{"compound": "Ag1 Ni2 Sn1", "space_group": "Ama2, No. 40", "system": "(100) facet, t_film = 8.8 Å", "method": "rMS-RPBEl", "N(E) within ~0.2 eV of EF [states/eV per atom]": 0.721}
{"compound": "MgHg3Te4", "space_group": "I-42m", "method": "DFT (PBEsol)", "calculated electronic gap between occupied and empty levels [eV]": 0.000}
{"compound": "Mg3YSc3", "space_group": "P63/m", "system": "(0001) surface, 10.5 Å film", "method": "HSE03", "remark": "doubtful: it includes the strain energy of another functional's geometry", "specific surface energy [J/m^2]": 1.05}
{"compound": "Cu1 Hf1 Pd1 Pt1", "space_group": "I-4m2, No. 119", "system": "(100) facet, t_film = 9.9 Å", "method": "HSE06 hybrid DFT", "calculated Eg [eV]": 0.00}
{"compound": "Ag1 Ca1 La1 Te3", "space_group": "Cmcm, No. 63", "method": "MACE-MPA-0 (machine-learned potential)", "bulk modulus B0 [GPa]": 32}
{"compound": "SrCaZn2Si2", "space_group": "P-3m1", "method": "PET-OMat-S (machine-learned potential)", "formation energy [eV atom⁻¹]": -0.44}
{"compound": "C6 Nb1 Si3 Ta2", "space_group": "P3m1, No. 156", "method": "DFT (PBEsol)", "N(E) within ~0.4 eV of EF [states/eV per atom]": 0.224}
{"compound": "Al3 Cu2 Ni1", "space_group": "P4/mmm, No. 123", "method": "HSE03", "calculated Eg [eV]": 0.00}
{"compound": "As4 La5 P1", "space_group": "Immm, No. 71", "system": "(100) facet, t_film = 4.3 Å", "method": "HSE06 hybrid DFT", "electron affinity [eV]": 2.27}
{"compound": "Ti4BiN2S", "space_group": "P-6m2", "system": "(11-20) surface, 8.0 Å film", "method": "DFT (PBEsol)", "specific surface energy [J/m^2]": 1.61}
{"compound": "CdO", "space_group": "Fm-3m", "system": "Lu substituting for Cd, 25% Lu", "method": "r2SCAN meta-GGA", "remark": "doubtful", "lattice volume change on a per-atom basis [%]": 3.535}
{"compound": "Mn2 Ni1 O9 Sr3", "space_group": "P-3m1, No. 164", "method": "PBEsol+DMFT", "maximum dynamically screened moment of a d shell in the paramagnetic state [Bohr magnetons]": 2.925, "max. instantaneous d moment [Bohr magnetons]": 3.138}
{"compound": "K2PtBr4", "space_group": "P4/mmm", "system": "Te substituting for Br, 1 in 16", "method": "TASK", "M_tot per cell [Bohr magnetons]": 1}
{"compound": "Fe2 P2 Sr1", "space_group": "I4/mmm, No. 139", "system": "(101) facet, t_film = 7.1 Å", "method": "r2SCAN meta-GGA", "remark": "doubtful", "magnetization M [Bohr magnetons per atom]": 0.27}
{"compound": "Ag1 Ca2 In1", "space_group": "Fm-3m, No. 225", "system": "Pt dopant on an Ag site (Pt_Ag), 1 of 8 replaced", "method": "vdW-DF-cx", "N(E) within ~0.4 eV of EF [states/eV per atom]": 0.634}
{"compound": "Cu1 Sc1 Se4 Zr1", "space_group": "Imma, No. 74", "method": "HSE06 hybrid DFT", "calculated widest band gap in the vicinity of the Fermi level [eV]": 0.423, "calculated electronic gap between occupied and empty levels [eV]": 0.423}
{"compound": "rhombohedral double perovskite Ba2BiTaO6", "system": "Ga dopant on a Ta site (Ga_Ta), 1 of 4 replaced", "method": "r2SCAN meta-GGA", "cell parameter a [Å]": 6.021, "cell parameter along the c axis [Å]": 14.71, "mean distance between the dopant and its 6 nearest neighbours [Å]": 2.047, "lattice volume change on a per-atom basis [%]": -2.476}
{"compound": "Ga2 Ir2 Mg1 Sc1", "system": "(11-20) slab, around 9 angstroms thick, outermost gallium swapped out for aluminum", "method": "vdW-DF-cx", "remark": "doubtful", "N(E) within ~0.2 eV of EF [states/eV per atom]": 0.390}
{"compound": "Ba3MnSb2O6", "space_group": "P-3m1", "system": "(10-10) surface, 15.0 Å film", "method": "DFT-LDA", "work function φ [eV]": 2.89}
{"compound": "Cs1 N4 Rb1 V2", "space_group": "F-43m, No. 216", "method": "DFT (PBEsol)", "Debye temperature (elastic) [K]": 388.7}
{"compound": "Co1 Ni5 Pd2", "space_group": "Immm, No. 71", "system": "(001) facet, t_film = 7.5 Å", "method": "BEEF-vdW", "work function φ [eV]": 4.86}
{"compound": "Au1 Sn1 Sr1", "space_group": "P-6m2, No. 187", "method": "PET-OMAD-S (machine-learned potential)", "cell volume per atom [Å3/atom]": 26.3, "expt.": "Au1 Sn1 Sr1 (Pnma): volume = 25.91 Å³/atom (diffraction)"}
{"compound": "Pd1 Pt1 Zr6", "space_group": "Pm-3, No. 200", "system": "neutral Zr on the Pt site (Zr_Pt), 32-atom supercell, elemental reference states", "method": "DFT (PBEsol)", "defect formation energy [eV]": 2.93}
{"compound": "Ca1 Cu6 Mg6", "space_group": "C2/m, No. 12", "system": "neutral Mg vacancy (V_Mg) (site 3 of 3), 26-atom supercell, elemental reference states", "method": "SG4", "remark": "doubtful: it includes the strain energy of another functional's geometry", "defect formation energy [eV]": 1.16}
{"compound": "Cu2HgGeTe2S2", "space_group": "Fmm2", "method": "optB88-vdW", "calculated Eg [eV]": 0.00}
{"compound": "Ga1 In7 Se6 Te2", "space_group": "Pm, No. 6", "system": "Sb dopant on a Se site (Sb_Se) (site 6 of 6), 1 of 12 replaced", "method": "r2SCAN+D3(BJ)", "cell parameter a [Å]": 7.129, "cell length b [Å]": 4.109, "cell parameter along the c axis [Å]": 16.75, "mean distance between the dopant and its 3 nearest neighbours [Å]": 2.677, "lattice volume change on a per-atom basis [%]": 0.746}
{"compound": "As1 Ni2", "space_group": "Fm-3m, No. 225", "system": "(111) facet, t_film = 12.5 Å", "method": "r2SCAN+rVV10", "specific surface energy [J/m^2]": 1.23}
{"compound": "Au2 Pd3 Pt1", "space_group": "P4/mmm, No. 123", "method": "DFT (PBEsol)", "softest optical mode frequency at q = 0 (negative if unstable) [1/cm]": 57.89}
{"compound": "Sb1 Sc1 Se2 Te1", "system": "neutral Te vacancy (V_Te) (next to 3 Sb) in a sheet, cell size N_atoms = 30", "method": "MVS", "remark": "doubtful", "electron affinity [eV]": 4.62}
{"compound": "Fr2Zn2Te3", "space_group": "C2/m", "system": "(010) surface, 8.9 Å film", "method": "HSE06 hybrid DFT", "remark": "doubtful: the cells may differ in a second way, such as a distortion that only some of them made, so their differences needn't come from the stated change", "specific surface energy [J/m^2]": 0.10}
{"compound": "Ge1 Pt1 Rh1", "space_group": "F-43m, No. 216", "system": "neutral Pt on the Rh site (Pt_Rh), cell size N_atoms = 24", "method": "HSE06 hybrid DFT", "N(E) within ~0.4 eV of EF [states/eV per atom]": 0.258}
{"compound": "Ag6 Au2 Mn1", "space_group": "C2/m, No. 12", "method": "HSE06 hybrid DFT", "N(E) within ~0.2 eV of EF [states/eV per atom]": 0.254, "maximum site-projected spin moment [Bohr magnetons]": 4.584}